When La4Ti3O12 (R-3) (-1% biaxial strain in the (11-20) plane) is calculated with DFT-HSE06, the calculated E_g (direct) is 4.456 eV. Experiment gives unstrained La4Ti3O12 (R-3) a band gap of 3.9 eV (powder, diffuse reflectance).

We ran r²SCAN+D3(BJ) on C6H14N2Te10 (P-1) and found that its calculated energy gap is 0.9 eV.